Calculated properties

compound, space group, case, theory, calculated energy gap [eV], experimental value
VP (vanadium phosphide), I4_1md, -, DFT-HSE06, 0.00, -
MnS (manganese sulfide), P6_3mc, in the unit cell of MgS, DFT-HSE06, 2.25, -
α-copper gallium oxide, -, "[1-100], [0001] shear strain component = +3.38%", evGW0@PBEsol, 2.32, "unstrained CuGaO2 (R-3m): band gap 2.55 eV (powder, optical absorption)"
Au5Mo, P2/m, under biaxial strain of +1.6% in the (001) plane, HISS, 0.00, -
SSnZn, P2_1/m, -, DFT-HSE06, 0.00, -
TiZrSnS6, R3, -, DFT-PBEsol, 0.27, -
Ba3Ge2Si2, Immm, under biaxial strain of +1.5% in the (001) plane, DFT-r2SCAN, 0.00, -
MgCd2HgTe4, P3m1, P3m1 order with 20% unlike pairs, AM05, 0.37, -
AgBr12Sb2, P-1, -, vdW-DF2, 0.00, -
CrRuTa2, P4/mmm, -, DFT-HSE06, 0.00, -
brannerite-type zinc metavanadate, -, [001] axis strained uniaxially by -1%, DFT-r2SCAN, 2.41, "unstrained ZnV2O6 (C2/m): band gap 2.09 eV (powder, diffuse reflectance)"
Al2GaHf2W, C2/m, "[001], [010] shear strain component = +6.75%", DFT-r2SCAN, 0.00, -
C2Cl16Si6, P-1, -, revPBE0, 6.79, -
AlNaSe2, I-42d, -, evGW@r²SCAN, 4.79, -
In2Sn2Te5, P3m1, ordered P3m1 structure with 21% unlike-atom pairs, rMS-RPBEl, 0.00, -
HfS8Sn2Ti, P3m1, -, HSE06+D3(BJ), 1.37, -